Formula & Space group & Case & measured & Theory & Remark & Result \\
\hline
CdHg$_2$ZnS$_4$ & Amm2 & - & - & HISS & - & effective mass of electrons 0.15 mₑ \\
CuPbBi & F-43m & pressurized to 3 GPa & - & HSE & - & mean density of states in a window of roughly ±0.2 eV centred on E$_F$ 0.196 states/eV per atom; average Fermi velocity 5.772 10⁵ m/s \\
CdZn$_2$SSe$_2$ & Cm & +3% axial strain along [100] at fixed cross-section & - & GGA-PBEsol & - & strain energy E$_s$ 6.893 meV/atom; axial stress under uniaxial loading (tensile positive) 3.156 GPa \\
K$_2$SrCdNiS$_4$ & Cm & - & - & HSE & doubtful: it includes the strain energy of another functional's geometry & K$_2$SrCd$_2$S$_4$–K$_2$SrNi$_2$S$_4$ mixing energy (C2/m endmembers as reference) -17.68 meV/atom \\
1T-vanadium disulfide & P-3m1 & +1.12% shear deformation between [11-20] and [0001] & - & r²SCAN & - & mean density of states in a window of roughly ±0.2 eV centred on E$_F$ 0.337 states/eV per atom; average Fermi velocity 1.502 10⁵ m/s; spin polarisation of the electronic states near the Fermi level 69.44 %; highest spin moment of any atom 1.093 μB \\
CuAu$_2$SbSe$_4$ & I-4 & - & - & GGA-PBEsol & - & E$_{form}$ -0.01 eV per atom \\
SnPbSi & P3m1 & - & - & r²SCAN & - & mean atomic volume 31.7 A^3/atom \\
TiPdCuIn & F-43m & - & - & HSE & - & mean density of states in a window of roughly ±0.2 eV centred on E$_F$ 0.346 states/eV per atom; average Fermi velocity 4.368 10⁵ m/s; Hill-averaged shear modulus G$_H$ 40.81 GPa; VRH-averaged elastic modulus E 111.8 GPa; elastic stiffness coefficient c$_{11}$ 160.9 GPa; elastic stiffness coefficient c$_{12}$ 133.9 GPa \\
VMoSe$_3$Te & P3m1 & - & - & r²SCAN & - & mean density of states in a window of roughly ±0.2 eV centred on E$_F$ 0.138 states/eV per atom; spin polarisation of the electronic states near the Fermi level 30.17 %; highest spin moment of any atom 1.133 μB \\
Ge2Si5C & Amm2 & - & - & GGA-PBEsol & - & mean density of states in a window of roughly ±0.4 eV centred on E$_F$ 0.121 states/eV per atom \\
TaFeNiAl & F-43m & - & - & PET-OMat-S (machine-learned potential) & - & wavenumber of the lowest-lying optical phonon at the Brillouin zone centre (negative if imaginary) 179.9 cm-1 \\
NbZrCN & Pmm2 & - & - & GGA-PBEsol & - & mean atomic volume 11.4 A^3/atom \\
AgCu$_4$Al$_3$ & P3m1 & - & - & OFR2 & - & calculated energy band gap 0.00 eV \\
Ta2Zr3VN6 & P-6m2 & - & - & r²SCAN & - & ρ$_{ph}$(300 K) in the ab plane 75.91 micro-ohm cm; ρ$_c$ (phonon-limited, 300 K) 118.4 micro-ohm cm; λ 0.584; electronic mean free path ℓ at 300 K 2.742 nm \\
W5Mo4 & I4/mmm & - & - & HSE & - & calculated energy band gap 0.00 eV \\
Ti$_4$Pt$_4$SnSi$_3$ & I-42m & - & - & GGA-PBEsol & without LO-TO splitting & highest Γ-point phonon frequency 358 cm-1 \\
Hf$_4$AlPb & I422 & - & - & TM & - & E$_{form}$ -0.17 eV per atom \\
zircon-type lutetium phosphate & I4$_1$/amd & - & highest zone-centre phonon = 1067 cm⁻¹ (295 K, micro-Raman) & GGA-PBEsol & without LO-TO splitting & highest Γ-point phonon frequency 1048 cm-1 \\
RbH (rubidium hydride) & R3m & - & RbH (Fm-3m): optical gap = 4.91 eV (at an unstated temperature, by optical transmission) & HSE & - & calculated energy band gap 3.93 eV \\
AlTe (aluminum monotelluride) & C2/m & - & - & rMS-RPBEl & - & mean density of states in a window of roughly ±0.4 eV centred on E$_F$ 0.411 states/eV per atom \\
Mg2Cd2S3Te & Cmmm & - & - & r²SCAN & without LO-TO splitting & highest Γ-point phonon frequency 258 cm-1 \\
CdAl$_2$GeN$_4$ & I-42m & - & - & N12 & - & elastic stiffness coefficient c$_{13}$ 150.6 GPa; elastic stiffness coefficient c$_{33}$ 238.1 GPa; elastic stiffness coefficient c$_{44}$ 138.5 GPa; Poisson's ratio (Voigt–Reuss–Hill average) 0.277; longitudinal sound speed in the polycrystalline material 7.668 km s⁻¹; polycrystalline shear wave velocity 4.256 km s⁻¹ \\
Hf2CrIn & P4/mmm & +0.8% uniaxial strain along [100] & - & OFR2 & - & mean atomic volume 18.6 A^3/atom \\
TaRh & Cmcm & - & - & r²SCAN & - & mean atomic volume 16.0 A^3/atom \\
ordered ScSe$_{0.5}$S$_{0.5}$ & P6$_3$/mmc & - & - & LDA & - & E$_{form}$ -2.03 eV per atom \\
Y$_2$Te$_3$ (yttrium(III) telluride) & R-3c & - & - & r²SCAN & - & wavenumber of the lowest-lying optical phonon at the Brillouin zone centre (negative if imaginary) 47.69 cm-1; average κ$_L$ at 300 K 2.677 W m-1 K-1; κ$_L$ (⊥ c, 300 K) 2.174 W m-1 K-1; c-axis κ$_{lat}$ at 300 K 3.682 W m-1 K-1; average lattice thermal conductivity of the isotopically pure crystal at 300 K 2.700 W m-1 K-1 \\
ordered Mg$_{0.4}$Cd$_{0.6}$S & Cm & - & - & r²SCAN & - & highest Γ-point phonon frequency of the simulation cell 349.8 cm-1 \\
Te3SeO8 & Pm & - & - & r2SCAN+D3(BJ) & doubtful: the cell and its end members may not have kept one structure & SeO$_2$–TeO$_2$ mixing energy (Pmc21 endmembers as reference) 1.630 meV/atom \\
HfPd$_2$Al & P6$_3$/mmc & - & HfPd2Al (cubic Heusler, Fm-3m): Debye temperature = 177 K (calorimetric, heat capacity) & GGA-PBEsol & - & polycrystalline shear wave velocity 2.388 km s⁻¹; Debye temperature (elastic) 313.6 K \\
ZrTaSnSe$_6$ & P3m1 & - & - & LDA & - & mean atomic volume 22.8 A^3/atom \\
TiCu2Al & Fm-3m & +2% biaxial strain in the (110) plane, other dimensions held & - & HISS & without LO-TO splitting & highest Γ-point phonon frequency 290 cm-1 \\
Ga$_3$AlAs$_2$Sb$_2$ & Pmm2 & +1.6% biaxial strain parallel to (100), zero out-of-plane strain & - & MACE-MPA-0+D3(BJ) (machine-learned potential) & - & strain energy E$_s$ 5.667 meV/atom; direction-averaged in-plane stress σ$_{ip}$ (positive for tension) 2.129 GPa \\